[HSE] LaYAl2O6 [R32]: calculated E_g^dir = 6.19 eV
[r²SCAN] orthorhombic CsWO3F [#36]: magnetization M = 0.00 μB/atom
[the Bethe-Salpeter equation (on r2SCAN's bands, from G0W0's gap)] CaZr(BO3)2 [R-3c], gap: G0W0: calculated E_opt (lowest bright exciton, QP gap from G0W0) = 6.19 eV
[r²SCAN] monoclinic TlCa2AsTe4 [#8]: atomic volume = 32.5 Å³/atom
[r²SCAN] tetragonal NaPb7S8 [#123]: magnetization M = 0.00 μB/atom
[r²SCAN] orthorhombic LaLuO3: magnetization M = 0.00 μB/atom
[r²SCAN] tetragonal ReGa2Al [#136]: crystal density = 7.97 g cm⁻³, cohesive energy = 4.28 eV/atom, density of states at the Fermi energy = 0.56 per eV per atom
[r²SCAN] orthorhombic PbLuCuSe2S [#62] (remark: without LO-TO splitting): maximum zone-center phonon frequency (no LO-TO splitting) = 268 cm^-1
[r2SCAN+rVV10] hexagonal NaYb3N [#194]: atomic volume = 27.0 Å³/atom
[r2SCAN+rVV10] CrCl2 [P42/mnm]: formation energy = -1.44 eV/atom [measured: CrCl2 (orthorhombic, Pnnm): formation enthalpy = -94.5 kcal/mol (298 K)]
[r²SCAN] cubic Os2BeSi [#225]: formation energy = -0.30 eV/atom
[r2SCAN+rVV10] orthorhombic ScTeCl [#59]: static k value = 15.5
[r2SCAN, averaged at 300 K] SrMg2As2 [P-3m1]: average hole effective mass = 0.64 m_e
[r2SCAN+D4] rhombohedral AlSbO3 [#148]: atomic volume = 14.0 Å³/atom
[r²SCAN] orthorhombic W2NiB2 [#71]: spin polarization of the current (negative for minority spin) = 0.0 %, smallest principal value of the plasma frequency tensor = 3.32 eV, maximum plasma frequency over all directions = 3.47 eV, ρλ product = 18.1 10⁻¹⁶ Ω m², ρ × λ (best axis) = 17.9 10⁻¹⁶ Ω m², worst-axis ρλ product = 18.5 10⁻¹⁶ Ω m²
[r2SCAN+rVV10] Pt2SeS3 [R-3m]: atomic volume = 20.6 Å³/atom
[r²SCAN] tetragonal FeRuAl2 [#139]: crystal density = 6.83 g cm⁻³, cohesive energy = 5.01 eV/atom, density of states at the Fermi energy = 0.527 per eV per atom
[HSE] trigonal Li2Th(CN2)3 [#151]: calculated bandgap energy = 4.83 eV
[HSE] trigonal Na2Si(O2)3 [#150]: calculated E_g^dir = 4.69 eV, crystal density = 2.57 g cm⁻³
[r2SCAN+rVV10] BaIBr2 [C2/m]: magnetization M = 0.00 μB/atom
[DD-r2SCANH with spin-orbit coupling] spinel ZnIn2S4: calculated bandgap energy = 2.80 eV [measured: band gap = 2.4 eV (spinel, 80 K, photoluminescence and resonant Raman)]
[r²SCAN] cubic ScZrPt2 [#225]: atomic volume = 18.2 Å³/atom
[r²SCAN] cubic PaH2 [#225]: atomic volume = 12.7 Å³/atom
[GGA-PBEsol] hexagonal Th3IrZn3Ga2 [#189]: resistivity ρ at 300 K = 82.3 μΩ-cm
[r2SCAN+rVV10] monoclinic ZrTaTe6 [#6]: atomic volume = 28.3 Å³/atom
[r2SCAN, of the electrons alone, at long wavelengths] rhombohedral TlYTe2 [#166]: Δn = 0.098, refractive index = 2.980
[r2SCAN+rVV10] CrSb2S4Br [C2/m]: formation energy = -0.61 eV/atom
[HSE] Tl3PS4 [I-43m]: atomic volume = 28.6 Å³/atom [measured: Tl3PS4 (Pnma): volume = 26.53 Å³/atom (diffraction)]
[HSE] tetragonal Li2BeSiTe4 [#82]: calculated E_g^dir = 2.68 eV
[r2SCAN+rVV10] triclinic Hg4SbCl5 [#1]: magnetization M = 0.00 μB/atom
[r²SCAN] Sc2Ge2O7 [Fd-3m]: optical dielectric constant = 4.40, frequency of the lowest-lying optic mode at the zone centre = -22 cm^-1, highest zone-centre vibrational frequency including the LO shift = 841 cm^-1
[HSE] rhombohedral MgAl3Te4I [#160]: calculated bandgap energy = 1.79 eV